First-principles data

formula	symmetry	system	functional	remark	result	experimental value
Sn3Si5C8	P3m1	at 1 GPa	HSE06 hybrid DFT	-	density of electronic states g(E) within roughly 0.4 eV on either side of the Fermi level 0.134 states/eV per atom	-
CoPtRu2Si5	P3m1	on the lattice of CoPtNi2Si5	DFT-LDA	-	density of electronic states g(E) within roughly 0.2 eV on either side of the Fermi level 0.547 states/eV per atom	-
EuMg5	C2/m	-	DFT (PBEsol)	-	theoretical bandgap energy 0.00 eV	-
magnetite (Fe₃O₄)	-	uniaxial [110] strain of -1%	r2SCAN meta-GGA	-	net magnetization 0.57 μ_B/atom	unstrained Fe3O4 (inverse spinel, Fd-3m): saturation moment per atom 0.57 μB (0 K, rounded value)
NaTiSe2	C2/c	-	HSE06 hybrid DFT	-	net magnetization 0.25 μ_B/atom	-
Zr₆FeBi₂	#189	-	PBEsol+DMFT	-	largest screened d-shell local moment in the paramagnetic phase 0.417 μ_B; largest equal-time local magnetic moment of any d shell 1.831 μ_B; quasiparticle mass enhancement 1.124	-
eta-AuSn₄	#68	biaxial ε_∥ = +2%, (001) plane	DFT (PBEsol)	-	volume per atom 25.4 A^3/atom	unstrained AuSn4 (Aea2): volume 24.84 Å³/atom (diffraction)
Ta2GaC	P63/mmc	at 15 GPa	HSEsol	-	volume per atom 13.1 A^3/atom	-
NbW3S4Se4	P-6m2	-1% biaxial strain in the (0001) plane	rev-vdW-DF2	-	volume per atom 19.2 A^3/atom	-
Hf2FeCd	P4/mmm	on the lattice of Hf2FeIn	DFT-LDA	-	density of electronic states g(E) within roughly 0.2 eV on either side of the Fermi level 0.982 states/eV per atom; mean Fermi velocity ⟨v_F⟩ 2.912 10⁵ m/s	-
MnRhCoGe	#216	-	DFT-LDA	-	density of electronic states g(E) within roughly 0.2 eV on either side of the Fermi level 0.406 states/eV per atom; mean Fermi velocity ⟨v_F⟩ 4.414 10⁵ m/s; spin polarization near the Fermi level 27.32 %; largest local magnetic moment (spin contribution) 3.148 μ_B	-
Pb₅SSe₄	#12	+2% biaxial strain parallel to (001), zero out-of-plane strain	r2SCAN meta-GGA	-	energy relative to the unstrained structure 8.709 meV per atom; mean in-plane stress σ_∥ (positive = tensile) 2.345 GPa	-
MgV₂Se₄	#227	-	mBEEF	-	density of electronic states g(E) within roughly 0.4 eV on either side of the Fermi level 0.674 states/eV per atom; spin polarization near the Fermi level 99.07 %; largest local magnetic moment (spin contribution) 2.109 μ_B	-
V₃Ga₃Al₂	#47	-	HSE06 hybrid DFT	-	theoretical bandgap energy 0.00 eV	-
Co₃Si	#63	-	r2SCAN meta-GGA	-	ΔH_f -0.26 eV atom⁻¹	-
ZrTaSnS6	Cm	-	r2SCAN meta-GGA	doubtful: it includes the strain energy of another functional's geometry	ΔH_f -1.14 eV atom⁻¹	-